{"compound": "tetragonal BiPb2Sr", "space_group": "P4/mmm", "system": "-1.6% biaxial strain in the (110) plane", "method": "r2SCAN", "N(E) within ~0.2 eV of E_F [states/eV per atom]": 0.571, "⟨v_F⟩ [10⁵ m/s]": 6.263, "strain energy [meV per atom]": 3.767, "mean biaxial stress (tension positive) [GPa]": -1.187}
{"compound": "TaNbN2", "space_group": "Pmm2", "method": "PBEsol", "formation energy per atom [eV atom⁻¹]": -1.34}
{"compound": "tetragonal Hf2N2O", "space_group": "I4/mmm", "method": "PBEsol", "volume per atom [A^3/atom]": 17.1}
{"compound": "Ti2CoAl", "space_group": "F-43m", "method": "EAM (force field)", "remark": "without LO-TO splitting", "maximum zone-center phonon frequency (no LO-TO splitting) [cm⁻¹]": 265}
{"compound": "cubic calcium difluoride", "system": "+2% uniaxial strain along [110], other dimensions held", "expt.": "unstrained CaF2 (Fm-3m): exciton binding energy 1 eV (single crystal, from exciton peak to conduction band bottom, spectra accuracy about 0.6 eV, X-ray emission/quantum yield spectra), refractive index 1.434 (at 589 nm)", "method": "HSE06+BSE", "electron–hole binding energy of the lowest direct excitonic state [eV]": 1.321, "energy of the first bright exciton [eV]": 8.202, "RI at 589 nm (incl. excitons)": 1.570}
{"compound": "rhombohedral Al2Bi2BaO7", "space_group": "R32", "system": "-0.75% biaxial strain in the (0001) plane", "method": "r2SCAN", "volume per atom [A^3/atom]": 17.6}
{"compound": "HfZr4Zn", "space_group": "P4/mmm", "method": "LAK", "N(E) within ~0.2 eV of E_F [states/eV per atom]": 1.146}
{"compound": "orthorhombic PtRuW2", "space_group": "Cmmm", "method": "r2SCAN", "volume per atom [A^3/atom]": 15.0}
{"compound": "CaCdHf2O6", "space_group": "Imm2", "method": "r2SCAN", "remark": "doubtful", "directionally averaged hole effective mass (harmonic mean) [m_0]": 1.077}
{"compound": "Nb4GeSiN2", "space_group": "P-6m2", "method": "PET-OMAD-S (machine-learned potential)", "volume per atom [A^3/atom]": 13.6}
{"compound": "monoclinic SnMgPb2Se4", "space_group": "P2/m", "system": "+2.25% uniaxial strain along [010]", "method": "LDA", "strain energy [meV per atom]": 2.367, "applied uniaxial stress (σ > 0 for tension) [GPa]": 1.249}
{"compound": "orthorhombic VRb2Cl3F", "space_group": "Immm", "method": "r2SCAN+D3(BJ)", "remark": "not the ground state", "volume per atom [A^3/atom]": 24.7}
{"compound": "triclinic Al4Te3SeAt4", "space_group": "P1", "system": "at 2 GPa", "method": "rVV10", "lowest optical phonon frequency at Γ (imaginary shown as negative) [cm⁻¹]": 28.61}
{"compound": "monoclinic MnCa3C4", "space_group": "C2/m", "method": "r2SCAN", "formation energy per atom [eV atom⁻¹]": -0.12}
{"compound": "tetragonal BiMgRb", "space_group": "P4/nmm", "method": "PET-OMat-S (machine-learned potential)", "bulk elastic modulus [GPa]": 17}
{"compound": "Ag3TeO4F", "space_group": "P-43m", "method": "HSE06", "formation energy per atom [eV atom⁻¹]": -0.62}
{"compound": "hexagonal AgCuS (copper silver sulfide)", "space_group": "P63/mmc", "expt.": "AgCuS (Pmc21): volume 17.63 Å³/atom (120 K, diffraction)", "method": "PET-OMat-S (machine-learned potential)", "volume per atom [A^3/atom]": 16.8}
{"compound": "Ta2RhRu", "space_group": "P4/mmm", "method": "HSE06", "volume per atom [A^3/atom]": 15.7}
{"compound": "rhombohedral GeBiTe3", "space_group": "R-3", "method": "PET-OMat-S+D3(BJ) (machine-learned potential)", "polycrystalline shear modulus in the Voigt-Reuss-Hill approximation [GPa]": 13.27, "Young's modulus E in the Hill approximation [GPa]": 33.86, "single-crystal elastic constant C11 [GPa]": 53.26, "single-crystal elastic constant C12 [GPa]": 15.62, "single-crystal elastic constant C13 [GPa]": 17.16, "single-crystal elastic constant C33 [GPa]": 29.08}
{"compound": "tetragonal PdNiMo2Ti8", "space_group": "I4/mmm", "method": "PET-OMat-S (machine-learned potential)", "formation energy per atom [eV atom⁻¹]": -0.19}
{"compound": "Ag", "space_group": "Fm-3m", "system": "+2% uniaxial strain along [110], other dimensions held", "method": "HSE12s", "N(E) within ~0.2 eV of E_F [states/eV per atom]": 0.238, "⟨v_F⟩ [10⁵ m/s]": 16.08}
{"compound": "trigonal Ga2Ni2Si", "space_group": "P-3m1", "method": "PET-OMat-S (machine-learned potential)", "remark": "without LO-TO splitting", "maximum zone-center phonon frequency (no LO-TO splitting) [cm⁻¹]": 314}
{"compound": "tetragonal CdFrI2Cl", "space_group": "P4/mmm", "method": "LDA", "calculated energy gap [eV]": 0.00}
{"compound": "triclinic Al2MnS2Se2", "space_group": "P1", "method": "PBEsol", "Debye characteristic temperature from elastic data [K]": 287.8}
{"compound": "HfMoGa", "space_group": "Imma", "method": "PET-MAD-S 1.6 (machine-learned potential)", "bulk elastic modulus [GPa]": 144}
{"compound": "tetragonal CuRh2Sc", "space_group": "P4/mmm", "method": "PBEsol", "resistivity ρ at 300 K [uOhm cm]": 24.1}
{"compound": "trigonal Pt2TaSSe5", "space_group": "P3m1", "method": "HISS+SOC", "calculated energy gap [eV]": 0.00}
{"compound": "tetragonal Ag2CuMg3", "space_group": "P4/mmm", "method": "PET-MAD-S 1.6 (machine-learned potential)", "formation energy per atom [eV atom⁻¹]": -0.16}
{"compound": "monoclinic TiSnO3", "space_group": "P21/m", "method": "r2SCAN+rVV10", "remark": "doubtful: it includes the strain energy of another functional's geometry", "formation energy per atom [eV atom⁻¹]": -2.55}
{"compound": "Ti3Au", "space_group": "P4/mmm", "system": "on the lattice of Ti3Cu", "method": "LDA (VWN)", "N(E) within ~0.2 eV of E_F [states/eV per atom]": 0.912, "⟨v_F⟩ [10⁵ m/s]": 2.195}
{"compound": "rhombohedral B2NP", "space_group": "R3m", "system": "+4.5% biaxial strain in the (10-10) plane", "method": "WC", "volume per atom [A^3/atom]": 9.5}
{"compound": "CsSnH", "space_group": "Ama2", "system": "+0.75% shear strain between [010] and [100]", "method": "r2SCAN", "lowest optical phonon frequency at Γ (imaginary shown as negative) [cm⁻¹]": 38.48}